Simulation summary

Task: estimate the r2SCAN+rVV10 result for the (0001) surface of AgSbP2Te6 (R-3).
Answer: VBM depth below vacuum 5.26 eV

Task: estimate the DFT-r2SCAN result for rhombohedral magnesium zirconium nitride (MgZr₂N) (R3̄m, #166).
Answer: volumetric mass density 5.08 g cm⁻³, signed distance to the hull of all other phases (positive above) 62 meV per atom, cohesive energy per atom 5.44 eV per atom and density of states at the Fermi level 0.67 per eV per atom

Q: What does r2SCAN+U give for tetragonal bismuth nickel oxide (BiNiO₄) (I4₁md, #109)?
A: The formation energy is -0.92 eV per atom.

Task: estimate the r2SCAN+rVV10 result for triclinic magnesium vanadium nitride (Mg₄VN₄) (P1̄, #2).
Answer: largest atomic magnetic moment 0.25 μB, μ_0M 0.00 T and energy of the lowest non-ferromagnetic order relative to the ferromagnetic state -16 meV per magnetic atom

Q: What does DFT-r2SCAN give for Cu2GeTe3 (Imm2)?
A: The B_0 is 55 GPa.

Q: What does DFT-r2SCAN give for a (0 0 1)-oriented surface of orthorhombic scandium manganese silicide (ScMnSi₂) (Pbam, #55)?
A: The γ_surf is 1.70 J m⁻².

Q: What does DFT-r2SCAN give for monoclinic CaLaMnNbO₆ (Pc, #7)?
A: The shear elastic modulus is 64 GPa and the E is 169 GPa.

Q: What does r2SCAN+rVV10 give for Ge3VS8F48 (P-1)?
A: The B_0 is 17 GPa.

Q: What does DFT-HSE06 give for SrPdTeO6 (P312)?
A: The calculated minimum direct band gap is 3.47 eV and the calculated SOC-corrected band gap is 3.38 eV.

Q: What does r2SCAN+rVV10 give for tetragonal lanthanum cobalt silicide (LaCoSi₃) (I4mm, #107)?
A: The average volume per atom is 16.6 Å3/atom.

Task: estimate the DFT-r2SCAN result for orthorhombic intermetallic LiAg₁₄In (Amm2, #38).
Answer: volumetric mass density 9.73 g cm⁻³, signed distance to the hull of all other phases (positive above) 11 meV per atom, cohesive energy per atom 2.80 eV per atom and density of states at the Fermi level 0.26 per eV per atom

Q: What does the study of a defect (r2SCAN, against HSE06's band edges) give for Sb_{Si} in tetragonal BeZnSi₂As₄ (I4̄, #82)?
A: The mid-gap defect formation energy in the most favourable chemical-potential limit is 0.94 eV and the formation energy of the defect on its preferred site (Fermi level at midgap, most favourable chemical potentials) is 0.94 eV.

Task: estimate the DFT-r2SCAN result for YMg4Pd2 (P42/mnm).
Answer: shear elastic modulus 23 GPa and E 63 GPa

Task: estimate the DFT-r2SCAN result for tetragonal intermetallic Fe₂CoAl(1 0 0) (P4/nmm, #129) (remark: on (100), O next to Al and Co, H to Co and Fe).
Answer: final-state energy for H₂O dissociation onto adjacent sites (r2SCAN) -1.50 eV

Q: What does DFT-r2SCAN give for coldwellite (Pd₃Ag₂S)?
A: The shear elastic modulus is 23 GPa and the E is 65 GPa.

Q: What does DFT-r2SCAN give for monoclinic indium selenide (In₃Se₄) (C2/m, #12)?
A: The B_0 is 29 GPa.

Q: What does DFT-r2SCAN give for hexagonal intermetallic GdGa₃(101̄1) (P6₃/mmc, #194)?
A: The γ_surf is 1.13 J m⁻².

Task: estimate the DFT-PBEsol result for cubic lanthanum magnesium nitride (La₃MgN) (Pm3̄m, #221).
Answer: formation energy -0.64 eV per atom

Q: What does DFT-r2SCAN give for the (132) surface of Mg7Pt2Au2 (Imm2)?
A: The γ_surf is 1.05 J m⁻².

Q: What does DFT-r2SCAN give for γ′-Ni₄N?
A: The Wulff shape elongation is 1, the ECS flatness is 1, the average surface energy of the equilibrium crystal shape is 1.83 J m⁻², the energy of formation of a 5 nm nanocrystal is 0.232 eV per atom and the Wulff shape sphericity Ψ is 0.96.

Q: What does DFT-HSE06 give for HoFeO3 (Pnma)?
A: The formation energy is -2.78 eV per atom.
Experiment gives HoFeO3 (Pnma) a formation enthalpy of -1364 kJ/mol, or -2.828 eV/atom (298.15 K, solid-state electrochemical cells and DSC).

Q: What does DFT-r2SCAN give for the (10-1) surface of Ca2YNbO6 (P21/c)?
A: The γ_surf is 1.17 J m⁻².

Task: estimate the DFT-r2SCAN result for orthorhombic titanium niobium boride (TiNbB₂) (Amm2, #38).
Answer: volumetric mass density 6.13 g cm⁻³, signed distance to the hull of all other phases (positive above) -1 meV per atom, cohesive energy per atom 6.75 eV per atom and density of states at the Fermi level 0.40 per eV per atom

Q: What does r2SCANh give for trigonal BiGeTe₃ (P3̄1m, #162)?
A: The calculated minimum direct band gap is 1.17 eV, the volumetric mass density is 6.18 g cm⁻³ and the signed distance to the hull of all other phases (positive above) is -39 meV per atom.

Task: estimate the DFT-PBEsol result for a (2 0 1)-oriented surface of orthorhombic calcium platinum germanide (CaPtGe) (Pnma, #62).
Answer: WF 3.37 eV

Q: What does DFT-r2SCAN give for La12In20O47Te (P1)?
A: The r2SCAN electronic dielectric constant is 4.40.

Q: What does r2SCAN+rVV10, against HSE06's band edges give for Sᵢ in cubic ordered InAs₀.₂₅P₀.₇₅ (P4̄3m, #215)?
A: The donor ionisation energy (E_C − E_D) is 0.85 eV and the depth of the deepest CTL from the closest band edge is 0.29 eV.

Q: What does DFT-r2SCAN give for a (101̄2)-oriented surface of hexagonal hafnium tin nitride (Hf₄SnN₃) (P6₃/mmc, #194)?
A: The WF is 3.32 eV.

Q: What does RPBE give for a (0001)-oriented surface of hexagonal nickel zirconium germanide (Ni₂ZrGe) (P6₃/mmc, #194)?
A: The hydrogen adsorption energy calculated with the RPBE functional is -0.79 eV, the sulfur adsorption energy calculated with the RPBE functional is -3.64 eV and the ΔE_H* − ΔE_S* (RPBE) is 2.85 eV.

Task: estimate the DFT-r2SCAN result for rhombohedral vanadium manganese silicide (V₃Mn₃Si₂) (R32, #155).
Answer: magnetic moment 0.33 μ_B/atom

Task: estimate the DFT-r2SCAN result for monoclinic iridium molybdenum oxide (IrMoO₆) (P2₁/c, #14).
Answer: average volume per atom 12.7 Å3/atom

Q: What does DFT-r2SCAN give for CsCl-type TmCd (remark: 4f levels left out)?
A: The calculated electronic band gap is 0.00 eV.